First-principles data

Formula; Space group; System; measured; Functional; Result
CmNi2; Fd-3m; -; -; DFT-PBEsol; "average DOS within approximately ±0.2 eV of the Fermi level 0.482 states/eV per atom; maximum local spin moment 6.437 μB"
CuP2; P21/c; -; volume = 16.14 Å³/atom (diffraction); DFT-r2SCAN; V/N 16.0 A^3/atom
rhombohedral Ba2LaTaO6; R-3, rhombohedral; +1.6% uniaxial deformation along [1-100]; -; MACE-MPA-0 (machine-learned potential); V/N 16.7 A^3/atom
Y3ScAu4; P4/mmm; -; -; DFT-PBEsol; V/N 21.5 A^3/atom
V2MoW; Pmmm; -; -; mBEEF; V/N 14.3 A^3/atom
rhombohedral Rb2Au6SiGe; R3m, rhombohedral; -; -; DFT-PBEsol; ΔE_f -0.19 eV/atom
InGaAl3As5; Imm2; -; -; DFT-HSE06; "calculated minimum vertical band gap 1.804 eV; hole conductivity effective mass (directional harmonic mean) 0.217 m_e; VRH shear modulus G 41.23 GPa; E_VRH 103.7 GPa; VRH Poisson's ratio 0.257; Vickers hardness (empirical model) 6.226 GPa"
monoclinic RbAsS2; Cc, monoclinic; biaxial ε_∥ = +1%, (010) plane; -; DFT-r2SCAN; "energy relative to the unstrained structure 0.783 meV atom⁻¹; avg. in-plane stress (+ = tension) 0.380 GPa"
monoclinic RuSbAs; P2_1/c, monoclinic; -; -; DFT-PBEsol; "average DOS within approximately ±0.4 eV of the Fermi level 0.681 states/eV per atom; VRH shear modulus G 41.47 GPa; E_VRH 112.6 GPa; VRH Poisson's ratio 0.358; longitudinal wave speed c_L in a polycrystal 4.702 km s⁻¹; polycrystalline shear wave velocity 2.213 km s⁻¹"
tetragonal ZnCo3Al2; P4/mmm, tetragonal; -; -; AM05; V/N 11.2 A^3/atom
Cu2TlAlS4; I-4; -; -; DFT-r2SCAN; V/N 20.2 A^3/atom
rhombohedral Mo2Ti3Mn; R-3m, rhombohedral; -; -; SevenNet-l3i5 (machine-learned potential); ΔE_f 0.02 eV/atom